Calculated properties

[r²SCAN] orthorhombic ordered In₀.₄Ga₀.₆As in Imm2, (001) biaxial strain, ε = +1%: longest distance from As to its first shell of neighbours = 2.646 Å, strain normal to the (001) plane = -0.976 %
[DSH] rhombohedral ZrIn₂Cl₆ in R3̄: calculated smallest direct gap = 4.429 eV
[PET-OMat-S (machine-learned potential)] tetragonal Pd₉MnW₂ in P4/mmm: lowest optical phonon at the zone centre (negative if imaginary) = 65.77 cm⁻¹
[HLE17] SiCl3 in R-3, -2.4% biaxial strain in the (0001) plane: calculated band gap = 5.97 eV
[r2SCAN+D3(BJ)] orthorhombic W₃TaSe₈ in Pmm2, (010) biaxial strain, ε = -0.8% (remark: doubtful: the average over energy may be far from the value at the Fermi level itself, and can even change the other way): density of states within about 0.4 eV of the Fermi level = 0.259 states/eV per atom
[r²SCAN] orthorhombic HgAuCsS₂ in Cmme: bulk modulus = 20 GPa
[Tersoff (force field)] SiGe4 in R-3m, +2% biaxial strain in the (11-20) plane: energy relative to the unstrained cell = 9.532 meV/atom, mean in-plane stress, positive in tension = 3.349 GPa
[PET-MAD-S 1.6 (machine-learned potential)] tetragonal AlWTa₂ in P4/mmm: volume = 16.7 Å³ per atom
[rev-vdW-DF2] rhombohedral SnMg₄S₃Te₂ in R3m: calculated smallest direct gap = 1.234 eV
[PET-OMat-S+D3(BJ) (machine-learned potential)] monoclinic C₁₀H₈N₂S₂ in P2₁/c: volume = 10.4 Å³ per atom; vs experiment: volume = 10.94 Å³/atom (153 K, diffraction)
[HSE06] Mg7Zn in P-6m2, -1% uniaxial strain along [1-100]: volume = 21.5 Å³ per atom
[MACE-MPA-0 (machine-learned potential)] CsAgBr2Cl in I4/mmm: volume = 33.8 Å³ per atom
[rVV10] triclinic C₃I₆ in P1̄: electron effective mass = 0.94 electron masses
[r²SCAN] rhombohedral Cu₃LiNa₂C₆ in R32 (remark: doubtful): hole mass (harmonic mean over directions) = 1.337 m_e
[HSE06] PtAg3Au3In5 in P3m1: formation energy = -0.07 eV per atom
[PBEsol] tetragonal AgLi₃Sr₄Te₄F₄ in I4̄2m, -1% uniaxial deformation along [110]: volume = 21.4 Å³ per atom
[LDA] RbInP in C2/m: volume = 27.1 Å³ per atom
[LDA] Ca5Cd4Al in P4/mmm (remark: doubtful: it includes the strain energy of another functional's geometry): formation energy = -0.33 eV per atom
[PBEsol] trigonal In₂Au₂Sb in P3̄m1: volume = 23.5 Å³ per atom
[LDA] rhombohedral ordered In₀.₄Al₀.₆P in R3m, under biaxial strain of +2% in the (0001) plane, other dimensions fixed: calculated band gap = 1.18 eV
[MS-B86bl] orthorhombic NiTbC₂ in Amm2 (remark: doubtful: it includes the strain energy of another functional's geometry): formation energy = -0.32 eV per atom
[SevenNet-l3i5 (machine-learned potential)] Ba7Bi3O2 in I4/mmm: volume = 37.5 Å³ per atom
[LDA] orthorhombic PbBa₃O₄ in Cmmm: formation energy = -2.43 eV per atom
[WC] rhombohedral Au₂Nb₃Ti₃ in R32: density of states within about 0.2 eV of the Fermi level = 0.675 states/eV per atom
[PBEsol] SnPtO4 in Cmmm (remark: without LO-TO splitting): highest zone-center phonon = 767 cm⁻¹
[LDA] CS2 in P42/mnm (remark: doubtful): electron effective mass = 0.97 electron masses
[PET-OMat-S (machine-learned potential)] Mo2SnGe in R3m: elastic constant C44 = 81.85 GPa, Poisson's ratio (Hill average) = 0.347, longitudinal speed of sound in a polycrystal = 4.929 km/s, transverse speed of sound in a polycrystal = 2.386 km/s, elastic Debye temperature = 308.0 K
[HISS] monoclinic C₁₀H₁₀I₄N₂Pt in C2/m: electron effective mass = 3.02 electron masses
[PBEsol+DMFT] monoclinic Mo₂MnMgO₈ in P2: largest lasting moment of a d shell in the paramagnet = 4.769 μB, largest instantaneous moment of a d shell = 4.795 μB
[optPBE-vdW] Ti2CrN in P63/mmc: magnetic moment = 0.51 μB per atom
[HSE06] rhombohedral InAlCu₂O₄ in R3̄m: volume = 11.8 Å³ per atom
[HSE06] hexagonal moly disilicide: calculated band gap = 0.55 eV